Benchmark for cubic YSn3

Debye temperature: calculated: optB88-vdW 170 K; PET-MAD-S 1.6 (machine-learned potential) 134.3 K; r²SCAN 179.9 K; PBE 171.4 K; PET-OMAD-S (machine-learned potential) 128.4 K; LDA 197.3 K; PET-OMat-S (machine-learned potential) 168.4 K; PBEsol 194.3 K; MACE-MPA-0 (machine-learned potential) 181 K | lab: 210 K (calorimetric)
Formation energy: calculated: PBEsol -0.522 eV/atom; r2SCAN+rVV10 -0.456 eV/atom; PBE -0.432 eV/atom; revPBE -0.378 eV/atom; LDA -0.467 eV/atom; PET-OMat-S (machine-learned potential) -0.446 eV/atom; PET-OMAD-S (machine-learned potential) -0.519 eV/atom; r²SCAN -0.399 eV/atom; optB88-vdW -0.447 eV/atom | lab: -209.2 kJ/mol, or -0.5421 eV/atom (formation enthalpy, calorimetry)
Lattice constant a: calculated: PBE 4.724 Å; PBEsol 4.645 Å; r²SCAN 4.697 Å | lab: 4.667 Å (experimental value quoted from Kawashima et al.)